Computed values

| crystal | space group | case | method | remark | result | measured |
|---|---|---|---|---|---|---|
| NaBaSb | P-62m | - | r2SCAN+rVV10 | - | mass density 4.47 g/cm3; formation energy with respect to competing phases -80 meV/atom; atomization energy per atom 3.12 eV/atom | - |
| Rb-Pd-Pb compound Rb2PdPb5 | No. 63 | - | r2SCAN+rVV10 | - | volume per atom 39.5 Å3/atom | - |
| lead bismuth telluride (PbBiTe4) | No. 164 | - | r2SCAN+rVV10 | - | mass density 7.45 g/cm3; formation energy with respect to competing phases 32 meV/atom; atomization energy per atom 2.83 eV/atom | - |
| Ba2IrH5 | P4/nmm | - | DFT (PBE) | - | mass density 5.92 g/cm3; formation energy with respect to competing phases -43 meV/atom; atomization energy per atom 3.36 eV/atom | - |
| LuB3O6 | C2 | - | DFT (r2SCAN) | - | volume per atom 11.9 Å3/atom | - |
| sodium aluminum selenide (NaAlSe2) | No. 140 | - | r2SCANh | - | heat of formation -1.24 eV/atom | - |
| lithium bismuth oxide (Li8Bi2O7) | No. 8 | - | DFT (r2SCAN) | - | heat of formation -1.78 eV/atom | - |
| Na2NiSe2 | C2/m | - | r2SCAN+rVV10 | - | heat of formation -0.84 eV/atom | - |
| Sr2FeSiO6 | Fm-3m | - | r2SCAN+U | - | volume per atom 11.1 Å3/atom | - |
| GdYI5Br | P1 | - | r2SCAN+rVV10 | the magnetic order is undecided | maximum on-site magnetic moment 6.98 Bohr magnetons; net magnetization 0.23 T; energy of the lowest non-ferromagnetic order relative to the ferromagnetic state 0.0 meV per magnetic atom | - |
| CuLaSe4Si | No. 82 | - | r2SCAN+rVV10 | - | bulk elastic modulus 52 GPa | - |
| orthorhombic copper germanate | - | - | DFT (PBEsol) | - | W (frontier d band) 1.13 eV; magnitude of the largest tight-binding hopping matrix element of the frontier d bands 0.196 eV; dimension of the network formed by the dominant hoppings t_ij 1; spread in frontier d-orbital energies ε_d 0.00 eV | - |
| rubidium gold bromide (RbAuBr6) | No. 216 | - | r2SCAN+rVV10 | - | mass density 4.69 g/cm3; formation energy with respect to competing phases 140 meV/atom; atomization energy per atom 2.17 eV/atom | - |
| barium copper germanide (BaCu2Ge2) | No. 139 | spin-paired calculation | DFT (r2SCAN) | - | bulk elastic modulus 67 GPa | - |
| lithium barium telluride (Li2BaTe2) | No. 139 | - | DFT (PBE) | - | heat of formation -1.32 eV/atom | - |
| As2Cr4Mn3Te6 | No. 166 | - | r2SCAN+rVV10 | - | heat of formation -0.39 eV/atom | - |
| vanadium technetium fluoride (VTcF6) | No. 148 | - | r2SCAN+U | - | maximum on-site magnetic moment 2.10 Bohr magnetons; net magnetization 0.00 T; energy of the lowest non-ferromagnetic order relative to the ferromagnetic state -107.6 meV per magnetic atom | - |
| barium strontium copper oxide (Ba2SrCu3O6) | No. 12 | - | DFT (r2SCAN) | - | maximum on-site magnetic moment 0.57 Bohr magnetons; net magnetization 0.00 T; energy of the lowest non-ferromagnetic order relative to the ferromagnetic state -75 meV per magnetic atom | - |
| iron phosphate (FePO4) | No. 82 | - | DFT (r2SCAN) | - | volume per atom 16.6 Å3/atom | FePO4 (P3121): volume 13.94 Å³/atom (diffraction) |
| Mg3OsH6 | Amm2 | - | DFT (r2SCAN) | - | magnetic moment 0.00 Bohr magnetons per atom | - |
| Ga3PSe3 | Cmc21 | - | DFT (r2SCAN) | - | magnetic moment 0.00 Bohr magnetons per atom | - |
| CsFeOSe | No. 46 | - | hybrid DFT (HSE06) | - | heat of formation -1.37 eV/atom | - |
| cesium zinc selenide (Cs2Zn3Se4) | No. 72 | - | hybrid DFT (HSE06) | - | calculated energy gap 3.22 eV | - |
| LiSnN | P63mc | - | optB86b-vdW | - | mass density 4.99 g/cm3 | - |